We ran r²SCAN on ordered In₀.₄Ga₀.₆P₀.₂As₀.₈ (R3m) and found that its atomic volume is 24.5 Å3/atom.
When the neutral Hf vacancy (V_Hf) (site 2 of 4) in Hf₈N₅ (P4̄m2) (supercell size: 26 atoms, chemical potential limit: Hf-rich) is calculated with GGA-PBEsol, the formation enthalpy is 3.08 eV.
When the neutral Zn vacancy (V_Zn) in ordered Mg₀.₇₅Zn₀.₂₅S (Pm3̄m) (32-atom simulation cell) is calculated with GGA-PBEsol, the average outward relaxation of the first-neighbor shell around the defect is 0.174 Å and the displacement d_max of the most displaced host atom is 0.174 Å.
When a neutral Mo-on-Cu antisite (6-fold site) in Cu2SnMoS6 (R3) (30-atom cell) is calculated with RPBE, the average DOS within approximately ±0.4 eV of the Fermi level is 0.440 states/eV per atom.
We ran mBJ on a Ge substitutional on Ga (Ge_Ga) (site 2 of 2) in ordered In₀.₂₅Ga₀.₅Al₀.₂₅P (Cm) (25% Ge substitution) and found that its calculated largest eigenvalue gap in the neighborhood of the Fermi level is 0.927 eV and its calculated ε(lowest unoccupied) − ε(highest occupied) is 0.000 eV.
When GeSb2S2Te2 (R3m) is calculated with DFT-LDA, the calculated largest eigenvalue gap in the neighborhood of the Fermi level is 0.561 eV and the calculated ε(lowest unoccupied) − ε(highest occupied) is 0.561 eV.
When ZrSi₂ (Fddd) is calculated with DFT-LDA, the calculated band-gap energy is 0.00 eV. In the lab, ZrSi2 (Cmcm) shows a band gap of 0 eV (metallic, no gap).
We ran r²SCAN on Y₂Ni₂Ge (Immm) and found that its heat of formation is -0.64 eV atom⁻¹.
We ran r²SCAN on Ta₃TiC₄ (Cmmm) and found that its lattice constant a is 6.273 Å, its lattice constant b is 8.880 Å and its unit cell dimension c is 3.138 Å.
We ran GGA-PBE on a Bi substitutional on Te (Bi_Te) (site 1 of 2) in ordered MgS₀.₅Te₀.₅ (Cm) (12.5% Bi substitution) and found that its lattice constant a is 15.87 Å, its lattice constant b is 4.269 Å, its unit cell dimension c is 7.561 Å, its mean dopant–neighbour distance over the 4 closest atoms is 2.829 Å and its volume change per atom is 0.483 %.
We ran PBEsol+D3(BJ) on cuprostibite (Cu₂Sb) (remark: doubtful: it includes the strain energy of another functional's geometry) and found that its heat of formation is 0.05 eV atom⁻¹. In experiments on it, the formation enthalpy is -12 kJ/mol (thermochemical compilation).
We ran GGA-PBEsol on GaAl₂P₂As (P3m1) and found that its calculated lowest direct bandgap is 1.512 eV.
We ran GGA-PBE on B1 ZnO and found that its atomic volume is 10.1 Å3/atom. In the lab, ZnO (P63mc) shows a volume of 11.90 Å³/atom (298 K, diffraction).
When a Ga substitutional on Al (Ga_Al) in ordered In₀.₅Al₀.₅N (P3m1) (1 in every 9 substituted) is calculated with DFT-LDA, the lattice constant a is 3.288 Å, the unit cell dimension c is 5.417 Å, the mean dopant–neighbour distance over the 4 closest atoms is 1.991 Å and the volume change per atom is 0.391 %.
We ran PW91 on Ti₄Cu₂O (F4̄3m) (remark: doubtful: it includes the strain energy of another functional's geometry) and found that its heat of formation is -0.78 eV atom⁻¹.
When the neutral vanadium vacancy (Vac_V) in WVS₃Se (P3m1) (24-atom simulation cell) is calculated with vdW-DF, the average DOS within approximately ±0.4 eV of the Fermi level is 0.345 states/eV per atom.
We ran GGA-PBE on a two-dimensional crystal of ordered GeS₀.₂₅Se₀.₅Te₀.₂₅ and found that its ionisation energy is 4.48 eV.
When the (0 1 0) surface plane of ordered Ge₀.₅Si₀.₅P (Cm) (6.9 Å slab) is calculated with DFT-LDA, the ionisation energy is 5.08 eV.
When a Cl substitutional on Se (Cl_Se) in NbWS₂Se₂ (P6̄m2) (25% Cl substitution) is calculated with r²SCAN (remark: doubtful), the average DOS within approximately ±0.4 eV of the Fermi level is 0.206 states/eV per atom.
When the (11-20) surface of layered hexagonal AlN (P63/mmc) (13.2 Å film) is calculated with GGA-PBEsol, the electron affinity (EA) is 2.58 eV. As measured, AlN (P63mc) has an electron affinity of 1.9 eV.
We ran PET-OMAD-S (machine-learned potential) on the (112̄0) surface plane of GeSiCSn (R3m) (5.7 Å slab) and found that its E_surf is 1.23 J/m2.
We ran GGA-PBE on CaCo₂Ge₂ (I4/mmm) and found that its heat of formation is -0.46 eV atom⁻¹.
When the (1 1 0) surface plane of PbSnTe₂ (P4/mmm) (13.0 Å slab) is calculated with PW91, the ionisation energy is 4.40 eV.
When the neutral Ga vacancy (V_Ga) in ordered In₀.₇₅Ga₀.₂₅Te₀.₂₅Se₀.₇₅ (P3m1) (32-atom simulation cell) is calculated with PBE+D3(BJ), the average outward relaxation of the first-neighbor shell around the defect is -0.544 Å and the displacement d_max of the most displaced host atom is 1.013 Å.